According to PBE, half-Heusler HfPtGe [F-43m, No. 216] has a volume of 20 Å³ per atom.
In experiments on unstrained HgCr2S4 (Fd-3m), the saturation moment per atom is 0.8571 μB (2 K, SQUID magnetometry). According to PBE, spinel mercury chromium sulfide (+1.5% [001] uniaxial strain) has a magnetic moment of 0.9 μB per atom.
According to r2SCAN, Hf3 O8 Ti1 [P2/m, No. 10] has a volume of 12 Å³ per atom.
At the rigid-ion Morse (force field) level, Ge1 O6 Si2 [C222, No. 21] (+3% [001] uniaxial strain) shows an energy relative to the unstrained cell of 3.774 meV/atom and a uniaxial stress, positive in tension of 2.833 GPa.
At the GW (G0W0@PBEsol) level, Bi2 Ca1 Mg2 [P-3m1, No. 164] shows a calculated smallest direct gap of 1.030 eV.
According to PBEsol, Mg2 S1 Te3 Zn2 [Pm, No. 6] has a formation energy of -0.6 eV per atom.
At the rSCAN level, Bi1 Cu2 P1 S2 [I4/mmm, No. 139] shows a density of states within about 0.2 eV of the Fermi level of 0.685 states/eV per atom.
According to PBEsol, HfZr3S8 [Amm2] (remark: doubtful) has a hole mass (harmonic mean over directions) of 0.349 m_e.
At the PET-MAD-S 1.6 (machine-learned potential) level, Sc3Ga2N5 [C2/m] shows a volume of 11 Å³ per atom.
At the SevenNet-0+D3(BJ) (machine-learned potential) level, In4 S1 Se3 [P3m1, No. 156] (+2% biaxial strain parallel to (0001)) shows an energy relative to the unstrained cell of 5.844 meV/atom and a mean in-plane stress, positive in tension of 1.524 GPa.
Experiment gives Pt (Fm-3m) a band gap of 0 eV (a metal, no gap). At the PBEsol+SOC level, Pt [Fm-3m] shows a calculated band gap of 0.0 eV.
According to LDA, Pb2 S1 Se1 [R-3m, No. 166] has an elastic constant C33 of 89.90 GPa, an elastic constant C44 of 55.40 GPa, a Poisson's ratio (Hill average) of 0.259, a longitudinal speed of sound in a polycrystal of 3.595 km/s, a transverse speed of sound in a polycrystal of 2.051 km/s and an elastic Debye temperature of 229.8 K.
When AlN (F-43m) is measured, the highest zone-centre phonon is 646 cm⁻¹ (film, infrared spectroscopic ellipsometry). At the PBEsol level, zinc-blende aluminum nitride (-2% biaxial strain parallel to (111)) (remark: without LO-TO splitting) shows a highest zone-center phonon of 687 cm⁻¹.
At the r2SCAN level, Nb3 O8 Ta1 [Cmmm, No. 65] (in the unit cell of Nb3VO8) shows a mean distance to the nearest neighbour of 1.968 Å.
At the SevenNet-0 (machine-learned potential) level, Ge11C [Cm] shows a shear modulus (Hill average) of 17.23 GPa, a Young's modulus (Hill average) of 46.57 GPa, a Poisson's ratio (Hill average) of 0.351, a Vickers hardness (empirical estimate) of 2.602 GPa, a longitudinal speed of sound in a polycrystal of 3.763 km/s and a transverse speed of sound in a polycrystal of 1.802 km/s.
At the LAK level, As3 Ga1 In3 P1 [Pmm2, No. 25] (-1.5% [100] uniaxial strain) shows a calculated smallest direct gap of 0.512 eV.